DFT results

Within PBE, a (0001) slab of Ni2Fe3 (~8 Å thick ({111} of the parent cubic lattice), outermost Fe replaced by Mo) (remark: doubtful) is found to have a calculated band gap of 0.0 eV.
CsCl-type CsH was studied in PBE, where its calculated band gap equals 2.6 eV. As measured, CsH (Fm-3m) has a band gap of 4.4 eV (at zero pressure).
Within HSE06@PBE, the (11-20) surface of Ca2NI (R-3m) (7.5 Å film) is found to have a calculated band gap of 2.3 eV.
ScGaO3 (R-3) was studied in r²SCAN0, where its calculated band gap equals 7.4 eV.
Within revPBE+D3(BJ), LiCsCl2 (P4/nmm) is found to have a calculated band gap of 5.5 eV.
SnGaAg2(11-20) (P-6m2) (film thickness 6.5 Å) was studied in PBE, where its calculated band gap equals 0.0 eV.
Within LAK, SnPbSeTe (R3m) is found to have a calculated band gap of 0.6 eV.
InTe (P63/mmc) was studied in GLLB-SC, where its calculated band gap equals 0.5 eV. In the lab, InTe (P63/mmc) shows a band gap of 2.1 eV (film, 1 layer, scanning tunnelling spectroscopy).
Within HSE06@PBE, a 2D slab of MgBrI (P3m1) (1-layer) is found to have a calculated band gap of 4.5 eV.
A sheet of MnAsS3 was studied in r2SCAN (remark: not the ground state; doubtful: the result may owe much to the strain of another method's geometry), where its calculated band gap equals 0.0 eV.
Within HSE03, TaNbP2 (Imm2) (remark: doubtful: the step to a band edge, which was taken from another method's bands, may not hold here) is found to have a calculated band gap of 0.0 eV.
Within HSE06@PBE, ZrHfO4(010) (Pmmn) (film thickness 7.1 Å) is found to have a calculated band gap of 5.4 eV.
Within r²SCAN+D3(BJ)-ATM, beta-GaS (P63/mmc) is found to have a calculated band gap of 1.9 eV. In experiments on it, the band gap is 2.5 eV.
Within WC, ceria (CeO2) (Fm-3m) is found to have a calculated band gap of 1.8 eV. Experimentally, it has a band gap of 3.2 eV (bulk).
Within PBE, In3AsP2 (P4mm) is found to have a calculated band gap of 0.0 eV.
Within LDA, Zr2SiGe (Pmn21) is found to have a calculated band gap of 0.0 eV.
ZnBaOS (Cmcm) was studied in HSEsol, where its calculated band gap equals 3.3 eV. In the lab, it shows a band gap of 3.9 eV (powder, diffuse reflectance).
InAg (C2/m) was studied in LDA, where its calculated band gap equals 0.0 eV.
Sn2GeS2Se4 (Cm) was studied in HSE06@PBE, where its calculated band gap equals 0.8 eV.
Within rev-vdW-DF2, CuMgCaS3 (P-62m) is found to have a calculated band gap of 0.0 eV.
Within PBE, the (101) surface of rutile GeO2 (P42/mnm) (4.8 Å film) is found to have a calculated band gap of 3.5 eV. Measurements on bulk GeO2 (rutile, P42/mnm) find a band gap of 4.68 eV (10 K, optical absorption).
A sheet of Ga2SeS (Cm) (4 layers) was studied in r²SCAN+D3(BJ), where its calculated band gap equals 1.8 eV.
Within PBE0, In2CS(11-20) (R3m) (film thickness 7.7 Å) is found to have a calculated band gap of 1.8 eV.
Al6NbTa(010) (C2/m) (film thickness 3.9 Å) was studied in PBE, where its calculated band gap equals 0.0 eV.